Computed values

[rVV10] C₁₂H₁₆NiO₂Se₈ (P1̄, no. 2): mass per unit volume = 2.818 g/cm³, average nearest-neighbour interatomic distance = 1.343 Å, unit-cell parameter a = 8.073 Å, lattice constant b = 8.500 Å, unit cell dimension c = 8.575 Å, mean first-shell distance at the Se site = 1.946 Å
[DFT-PBEsol] ZrTiNi₂Si₂ (R3m, no. 160), keeping the ZrTiPt₂Si₂ lattice: bulk modulus B_0 = 74 GPa
[TASK] Nb₂TiMo (P4/mmm, no. 123): average DOS within approximately ±0.2 eV of the Fermi level = 1.169 states/eV per atom, average electron speed at the Fermi level = 4.249 10⁵ m/s
[DFT (r2SCAN)] CaYCo (Cmcm, no. 63), alternating spin-up and spin-down (001) planes: mass per unit volume = 3.730 g/cm³, average nearest-neighbour interatomic distance = 2.910 Å
[DFT (r2SCAN)] Co₂Cu₂NiAl₅ (P1̄, no. 2): enthalpy of formation = -0.43 eV atom⁻¹
[HISS] MnBiO3 (Pm-3m): calculated energy gap = 0.00 eV [observed: MnBiO3 (monoclinic distorted perovskite, C2/c): band gap 0.9 eV (powder, soft X-ray emission and absorption)]
[DFT (LDA)] Zn₂InSb₂ (P3̄m1, no. 164) (remark: doubtful: it includes the strain energy of another functional's geometry): enthalpy of formation = 0.04 eV atom⁻¹
[DFT (LDA)] LaIrAg (Imma, no. 74): average DOS within approximately ±0.2 eV of the Fermi level = 0.486 states/eV per atom